[DFT (PBEsol)] Ca3MgO4 [No. 65], under uniaxial strain of +1.6% in the [001] direction: lowest zone-center optical phonon frequency (negative if imaginary) = 120.4 cm-1, mean electronic dielectric constant ε∞ = 3.799, directionally averaged long-wavelength refractive index = 1.949
[r2SCAN meta-GGA] Ga3PAsBi [No. 44]: enthalpy of formation = -0.2 eV/atom
[GAM] La3BiSe3 [No. 12]: enthalpy of formation = -1.4 eV/atom
[HSE06 hybrid DFT] ZnIn2SnN4 [I-4]: calculated smallest direct gap = 0.861 eV
[DFT (PBEsol)] Ba3PtAu2Sb3 [R32]: enthalpy of formation = -0.9 eV/atom
[r2SCAN meta-GGA] HfZrCTe [No. 187]: enthalpy of formation = -1.0 eV/atom
[HSE06 hybrid DFT] Ca4La4IrRu [I4/mmm]: DOS near EF (about ±0.2 eV) = 0.663 states/eV per atom
[r2SCANh] GaScGe2O7 [No. 5]: calculated band gap Eg = 5.1 eV
[r2SCAN-L] Ba2BiSbO2Te3 [Cm]: average electron effective mass = 0.30 m₀
[DFT (PBEsol)] Al3As2Sb [No. 44], (010) biaxial strain, ε = +4.5%: calculated band gap Eg = 0.7 eV
[WC] ScCu5 [No. 216]: DOS near EF (about ±0.2 eV) = 0.600 states/eV per atom
[DFT-LDA] K3VO4 [No. 121], (001) biaxial strain, ε = +1%: atomic volume = 19 Å^3/atom; vs experiment: unstrained K3VO4 (I-42m): volume 17.82 Å³/atom (diffraction)